First-principles data

| compound | space group | theory | remark | result | experiment |
|---|---|---|---|---|---|
| Ba4MgAu3 | #25 | r²SCAN | metallic, and in good metals electrons carry most of the heat | bulk over shear modulus 2.65; longitudinal sound speed 2.38 km/s; transverse sound speed 1.19 km/s; mean sound speed 1.33 km/s; Debye temperature 120 K; minimum lattice thermal conductivity 0.24 W/(m K) | - |
| AgRhF4 | #15 | r²SCAN | - | energy above hull 48 meV/atom; cohesive energy 3.54 eV/atom; density 5.53 g/cm³ | - |
| NaNi2NpO6 | #146 | r²SCAN+U | - | nearest neighbours (Ni–O) 2.01 Å; nearest neighbours (Np–O) 2.01 Å; nearest neighbours (Na–O) 2.24 Å | - |
| BaSmCuSe2S | #63 | r²SCAN+rVV10 shifted to the HSE06 gap | - | refractive index at long wavelengths 2.55; electronic permittivity 6.49; refractive index at 589 nm 2.75; birefringence at long wavelengths 0.075; birefringence at 589 nm 0.087; onset of direct absorption at 1 per μm 2.47 eV | - |
| Be3WN4 | #31 | HSE | - | calculated least direct gap 4.48 eV; calculated band gap with spin-orbit coupling 4.09 eV; calculated least direct gap with spin-orbit coupling 4.41 eV | - |
| NaCrGeSe3 | P21/m | r²SCAN+rVV10 | - | volume 23 Å³ per atom | - |
| Ag3O | #162 | r²SCAN | - | bulk modulus 113 GPa | - |
| MgAg4Zn4 | #139 | r²SCAN | - | colour CIELAB (L*) 90; colour CIELAB (a*) 2; colour CIELAB (b*) 5; colour CIELAB (C*) 5 | - |
| Be2Sn2As3P | #5 | HSE | - | calculated least direct gap 1.54 eV; calculated band gap with spin-orbit coupling 1.26 eV; calculated least direct gap with spin-orbit coupling 1.44 eV | - |
| GeSiAsP | #156 | r²SCAN+rVV10 shifted to the HSE06 gap | - | calculated onset above band gap 1.44 eV; onset of direct absorption at 10 per μm 2.66 eV; direct absorption at 589 nm 0.36 per μm; efficiency of an ideal solar cell 0.5 μm thick by direct absorption 4.8 % | - |
| Sc2CuIn8 | #123 | r²SCAN | - | elastic constant (C11) 101 GPa; elastic constant (C12) 41.7 GPa; elastic constant (C13) 54.2 GPa; elastic constant (C33) 93.7 GPa; elastic constant (C44) 15.1 GPa; elastic constant (C66) 24.3 GPa | - |
| CaAu11Al | #12 | r²SCAN | - | quadrupole coupling size (Al) 8.72 MHz; highest NQR line (Al) 2.54 MHz | - |
| C6H2O2N2Cl2 | #2 | r²SCAN+rVV10 shifted to the HSE06 gap | - | refractive index at long wavelengths 1.98; electronic permittivity 3.91; refractive index at 589 nm 2.20; birefringence at long wavelengths 0.815; birefringence at 589 nm 1.251; onset of direct absorption at 1 per μm 2.55 eV | - |
| Al2SiO5 | #6 | HSE | - | calculated band gap 6.2 eV | Al2SiO5 (Pnma): band gap 9.1 eV (single crystal, XPS valence edge plus core-level electron energy loss onset) |
| titanium monosulfide | #187 | r²SCAN | - | colour CIELAB (L*) 75; colour CIELAB (a*) 0.00; colour CIELAB (b*) -1; colour CIELAB (C*) 1 | - |
| PuCoGa | #189 | r²SCAN | - | electrons per atom (filled shells, Pu 6d) 2.7; band centre from the Fermi level (filled shells, Pu 6d) -2.77 eV; electrons per atom (filled shells, Pu 5f) 5.3; band centre from the Fermi level (filled shells, Pu 5f) -1.38 eV; electrons per atom (filled shells, Co 3d) 7.8; band centre from the Fermi level (filled shells, Co 3d) -1.96 eV | - |
| Ba2MgRuO6 | Fm-3m | r²SCAN | - | Curie temperature 101 K; mean field temperature 154 K; Curie Weiss temperature 154 K; magnon bandwidth 69 meV | - |
| Hg(ClO4)2·6H2O | #164 | r²SCAN+rVV10 | - | electron density of states mass 0.85 m_e; effective density of conduction states at 300 K 2e+19 per cm³; distance to the next conduction band 2.51 eV; hole mass 17 m_e; hole density of states mass 20 m_e; effective density of valence states at 300 K 2.2e+21 per cm³ | - |
| Pb3Yb4O12 | #2 | r²SCAN | - | electrons per atom (filled shells, Yb 4f) 13.1; band centre from the valence band top (filled shells, Yb 4f) -1.33 eV; electrons per atom (filled shells, O 2p) 4.9; band centre from the valence band top (filled shells, O 2p) -2.37 eV | - |
| La2FePtSi4 | #38 | r²SCAN | - | electrons per atom (filled shells, Pt 5d) 8.9; band centre from the Fermi level (filled shells, Pt 5d) -4.28 eV; electrons per atom (filled shells, Si 3p) 2.9; band centre from the Fermi level (filled shells, Si 3p) -3.61 eV | - |
| Ba2Ir3PdSn4 | P-4m2 | r²SCAN | - | states at Fermi level with spin-orbit coupling 0.69 per eV per atom | - |
| LaMg2Ag2 | #139 | r²SCAN | - | mean Bader basin volume (La) 25.5 Å³; mean Bader basin volume (Mg) 9.1 Å³; mean Bader basin volume (Ag) 37.9 Å³ | - |
| LuFe4Cm3O12 | #6 | r²SCAN+U | - | calculated least direct gap 2.49 eV; calculated band gap with spin-orbit coupling 2.00 eV | - |
| YbNiAl2 | #63 | r²SCAN | - | states at the Fermi level 1.26 per eV per atom | - |